[MS2] TiHfCN in P4/mmm, #123: volume = 11.0 Å3/atom
[MACE-MPA-0 (machine-learned potential)] Ni3Co4 in I4/mmm, #139: volume = 10.9 Å3/atom
[SevenNet-l3i5 (machine-learned potential)] thortveitite-type In2Ge2O7 in C2/m, #12: volume = 13.5 Å3/atom [experiment: volume = 12.54 Å³/atom (diffraction)]
[PBE] FeIr3 in Pm-3m, #221 (remark: not the ground state): volume = 14.0 Å3/atom
[LDA] ordered ZnS0.5Se0.5 in P3m1, #156, biaxial ε∥ = -2.4%, (0001) plane: volume = 19.6 Å3/atom
[PET-OMAD-S (machine-learned potential)] In3P2Sb in P3m1, #156, biaxial ε∥ = -2%, (0001) plane: volume = 27.5 Å3/atom
[PET-OMat-S (machine-learned potential)] Hf5CN4 in I4/mmm, -4.5% uniaxial strain along [110]: volume = 11.5 Å3/atom
[r2SCAN] BaAl4 in I4/mmm, #139, biaxial ε∥ = +1.5%, (001) plane: volume = 24.1 Å3/atom